{"formula": "MgZnSe2", "sg": "P3m1", "xc": "DFT (LDA)", "remark": "doubtful; without LO-TO splitting", "highest optical phonon frequency at Γ [cm⁻¹]": 296}
{"formula": "EuZn2Ge2", "sg": "P4/nmm, no. 129", "case": "(110) biaxial strain, ε = +1.5%", "experiment": "unstrained EuZn2Ge2 (P4/nmm): a = 4.309, c = 10.793 Å (single crystal, single-crystal X-ray diffraction)", "xc": "DFT-PBEsol", "cell length a [Å]": 4.271, "c-axis lattice parameter [Å]": 10.56, "crystal density [g/cm^3]": 7.379, "nearest-neighbor distance averaged over all atoms [Å]": 2.643, "minimum first-shell distance around Eu [Å]": 3.216, "maximum first-shell bond length around europium [Å]": 3.397}
{"formula": "Mg2Ge2N3Cl3", "sg": "R3, no. 146", "xc": "DFT-r2SCAN", "CBM effective mass [m0]": 0.43}
{"formula": "GaAl3As4", "sg": "Amm2", "case": "+2.4% biaxial strain in the (100) plane", "experiment": "unstrained Ga0.25Al0.75As (alloy, F-43m): smallest direct gap 2.42 eV (300 K, Schottky barrier photoresponse)", "xc": "GW (G0W0 from PBE)", "theoretical minimum vertical band gap [eV]": 1.611}
{"formula": "ordered In1.5Ga0.5O3", "sg": "R3, no. 146", "case": "(0001) biaxial strain, ε = +3%", "xc": "PET-OMat-S+D3(BJ) (machine-learned potential)", "cell volume per atom [Å3/atom]": 12.6}
{"formula": "titanium dioxide(B)", "experiment": "band gap 3.0 eV (TiO2 (B), n-type)", "xc": "DFT-PBE", "theoretical Eg [eV]": 2.89}
{"formula": "GaAl2As3", "sg": "I-4m2, no. 119", "case": "(001) biaxial strain, ε = -1%", "xc": "DFT-PBE", "strain energy [meV/atom]": 1.666, "average in-plane stress (tensile positive) [GPa]": -1.108}
{"formula": "ScNbGa4", "sg": "F222, no. 22", "xc": "DFT-r2SCAN", "theoretical Eg [eV]": 0.00}
{"formula": "TiSiO4 (titanium orthosilicate)", "sg": "Cmmm, no. 65", "case": "(001) biaxial strain, ε = +1%", "xc": "DFT-r2SCAN", "harmonic average of the effective mass of holes over crystal directions [m0]": 1.934, "strain energy [meV/atom]": 2.599, "average in-plane stress (tensile positive) [GPa]": 4.484}
{"formula": "wurtzite GaSb", "sg": "P63mc", "case": "at 2 GPa", "experiment": "GaSb (P63mc): band gap 0.84 eV (nanostructure, monochromated valence EELS onset)", "xc": "vdW-DF-cx", "remark": "doubtful: the gap is so narrow that the bands may be crossed or inverted", "theoretical minimum vertical band gap [eV]": 0.104}
{"formula": "HfTi3Si4", "sg": "Pmn21", "case": "Pmn21 order with 40% unlike pairs", "xc": "DFT-r2SCAN", "density of states within about 0.4 eV of the Fermi energy [states/eV per atom]": 0.352, "energy measured from that of the P21/m ordering with an unlike-pair fraction of 30% [meV/atom]": -0.787}
{"formula": "SbNbS4", "sg": "P-6m2, no. 187", "xc": "PBE+D3(BJ)", "cell volume per atom [Å3/atom]": 20.2}